Computed values

According to r²SCAN+D3(BJ)-ATM, IrK2O4 (C2/m, monoclinic) (remark: doubtful: differences from other cells or methods may come from unequal k-meshes, smearings or other settings) has a largest local magnetic moment (spin contribution) of 0.408 Bohr magnetons.

At the mBJ level, MnNiCa3O6 (R-3c, rhombohedral) (remark: not the ground state) shows a largest local magnetic moment (spin contribution) of 2.543 Bohr magnetons. In the lab, it shows an ordered moment of 2.2 μB (for Mn, neutron powder diffraction).

According to r²SCAN, a (11-20)-oriented surface of MnLaSbO6 (P312, trigonal) (7.7-Å-thick slab) has a largest local magnetic moment (spin contribution) of 2.625 Bohr magnetons.

At the GGA-PBEsol level, CrBO4 (I-4, tetragonal) shows a largest local magnetic moment (spin contribution) of 0.936 Bohr magnetons.

At the SCAN+rVV10 level, FeLiRb2F6 (Fm-3m, cubic) shows a largest local magnetic moment (spin contribution) of 4.262 Bohr magnetons.

At the vdW-DF-cx level, IrCaSr3O6 (R-3c, rhombohedral) shows a largest local magnetic moment (spin contribution) of 0.556 Bohr magnetons.

At the r²SCAN level, the Pd_{Co} defect (site 3 of 3) in PtCo4Mn3 (P-4m2, tetragonal) (substitution level 1/16) (remark: doubtful) shows a largest local magnetic moment (spin contribution) of 3.934 Bohr magnetons.

At the GGA-PBEsol level, Sn substituting for V in Cs2AgVS4 (Fddd) (1 in 4) shows a largest local magnetic moment (spin contribution) of 0.077 Bohr magnetons.

According to HSE, MoTiZrO6 (P1, triclinic) has a largest local magnetic moment (spin contribution) of 1.651 Bohr magnetons.

According to HSE03, the (11-20) surface of CrTiHfN3 (P3m1) (4.6 Å film) (remark: not the ground state) has a largest local magnetic moment (spin contribution) of 3.035 Bohr magnetons.

At the DFT-LDA level, MgMn2P2O8F2 (P-1) shows a largest local magnetic moment (spin contribution) of 3.833 Bohr magnetons.

According to BEEF-vdW, Cu3SrO4 (Cmmm, orthorhombic) (remark: doubtful: the moment doesn't fit the electron count, so bands are partly filled on this k-mesh) has a largest local magnetic moment (spin contribution) of 0.341 Bohr magnetons.

According to r²SCAN, CaMg2MnSe4 (Fmmm) has a largest local magnetic moment (spin contribution) of 4.483 Bohr magnetons.

At the vdW-DF2 level, K2H2MnOF5 (P21/m) (remark: not the ground state) shows a largest local magnetic moment (spin contribution) of 3.634 Bohr magnetons.

At the HSE level, a (010)-oriented surface of TbH2O2Cl (P2_1/m, monoclinic) (3.6-Å-thick slab) (remark: not the ground state) shows a largest local magnetic moment (spin contribution) of 5.885 Bohr magnetons.

According to r²SCAN, Mo2Cu3O9 (P-1, triclinic) has a largest local magnetic moment (spin contribution) of 0.690 Bohr magnetons. Experimentally, Mo2Cu3O9 (monoclinic P2_1/m, P21/m) has an ordered moment of 0.74 μB (for Cu, 1.6 K, neutron powder diffraction).

At the r²SCAN+rVV10 level, a (100)-oriented surface of AlMn2Si (I4/mmm, tetragonal) (3.7-Å-thick slab) shows a largest local magnetic moment (spin contribution) of 3.626 Bohr magnetons.

According to DD-RSH-CAM, MnZrSr2O6 (Fm-3m, cubic) (remark: not the ground state) has a largest local magnetic moment (spin contribution) of 3.148 Bohr magnetons.

At the HSE level, CrEuO4 (I4_1/amd, tetragonal) shows a largest local magnetic moment (spin contribution) of 5.933 Bohr magnetons.

According to HSE, the Cr_{Cu} defect in 3R-CuLaO2 (substitution level 1/8) (remark: doubtful: differences from other cells or methods may come from unequal k-meshes, smearings or other settings) has a largest local magnetic moment (spin contribution) of 3.420 Bohr magnetons.

At the r²SCAN level, Sr3MnN3 (Cmcm) shows a largest local magnetic moment (spin contribution) of 1.671 Bohr magnetons.

According to LAK, CrSrF4 (I4/mcm, tetragonal) has a largest local magnetic moment (spin contribution) of 3.704 Bohr magnetons.

At the optB88-vdW level, a neutral Zn interstitial in Cd2Zn4S3Se3 (P3m1) (48-atom cell) shows a largest local magnetic moment (spin contribution) of 0.000 Bohr magnetons.

According to HISS, MnCs2Br6 (Fm-3m, cubic) has a largest local magnetic moment (spin contribution) of 3.772 Bohr magnetons.